First-principles data

| formula | symmetry | case | functional | remark | result | experimental value |
|---|---|---|---|---|---|---|
| CaNa2ZrS4 | Pc | on the lattice of CaCu2ZrS4 | mBJ | doubtful | calculated smallest direct gap 0.455 eV | - |
| ScLuAl2O6 (scandium lutetium aluminum oxide) | I-42m, no. 121 | - | DFT (r2SCAN) | - | density 6.408 g/cm³; mean distance to the nearest neighbour 1.930 Å; lattice constant a 5.132 Å; lattice constant c 7.279 Å; mean distance from the Sc site to its 12 nearest neighbours 2.581 Å | - |
| ordered Sn0.5Ge0.5O2 | Cmmm, no. 65 | - | GW (G0W0@PBE) | - | calculated smallest direct gap 1.987 eV | - |
| 1T-PtSe2 | P-3m1 | -2% biaxial strain in the (0001) plane | PBE+D3(BJ) | - | density of states within about 0.2 eV of the Fermi level 0.238 states/eV per atom; mean Fermi velocity 4.489 10⁵ m/s; energy relative to the unstrained cell 9.710 meV/atom; mean in-plane stress, positive in tension -3.926 GPa | - |
| SrSnO3 | P4/mbm | - | PET-MAD-S 1.6 (machine-learned potential) | - | volume 13.3 Å³/atom | SrSnO3 (Pnma): volume = 13.07 Å³/atom (diffraction) |
| Co3NiSi8 (cobalt nickel silicide) | I4/mmm, no. 139 | ε_biax = +0.75% in the (001) plane | DFT-PBEsol | - | lattice constant a 5.378 Å; lattice constant c 10.56 Å; density 5.003 g/cm³; mean distance to the nearest neighbour 2.310 Å; shortest distance from Co to its first shell of neighbours 2.307 Å; longest distance from Co to its first shell of neighbours 2.309 Å | - |
| TaNbO5 | I4mm | - | PET-OMAD-S (machine-learned potential) | - | volume 18.8 Å³/atom | - |
| AuBiO2 (gold bismuth oxide) | P4mm, no. 99 | - | DFT-PBE | - | volume 16.5 Å³/atom | - |
| InGaAlSb3 (indium gallium aluminum antimonide) | P3m1, no. 156 | - | DFT-PBEsol | - | lowest optical phonon at the zone centre (negative if imaginary) 32.70 cm⁻¹ | - |
| Pb2RuNbO6 (lead ruthenium niobium oxide) | P4/mmm, no. 123 | - | SevenNet-l3i5 (machine-learned potential) | - | elastic constant C44 48.47 GPa; Poisson's ratio (Hill average) 0.329; longitudinal speed of sound in a polycrystal 5.312 km/s; transverse speed of sound in a polycrystal 2.684 km/s; elastic Debye temperature 377.2 K | - |
| Sm2TiAlO6 | P4/mmm | - | DFT-PBE | - | magnetic moment 1.10 μB/atom | - |
| ordered Mg0.5Cd0.5S | I-42d, no. 122 | - | DFT-PBEsol | - | shear modulus (Hill average) 17.70 GPa; Young's modulus (Hill average) 48.30 GPa; elastic constant C11 71.75 GPa; elastic constant C12 52.74 GPa; elastic constant C13 52.92 GPa | - |
| Sm2Sc2Ni7Si2 | Pbam | - | DFT-PBE | - | volume 15.5 Å³/atom | - |
| Fe-Co-Pt compound Fe2CoPt | Cmcm, no. 63 | shear strain of +3% between the [010] and [100] directions | DFT-PBEsol | - | mean distance to the nearest neighbour 2.420 Å; shortest distance from Pt to its first shell of neighbours 2.505 Å; longest distance from Pt to its first shell of neighbours 2.932 Å | - |
| CaGe | Cmcm | - | DFT-PBE | - | density of states within about 0.2 eV of the Fermi level 0.432 states/eV per atom; mean Fermi velocity 4.228 10⁵ m/s; Drude plasma energy (mean over directions) 3.130 eV; resistivity times mean free path, ρλ (mean over directions) 26.69 10⁻¹⁶ Ω m² | - |
| GePbSi | P3m1, no. 156 | - | RPBE | - | volume 29.8 Å³/atom | - |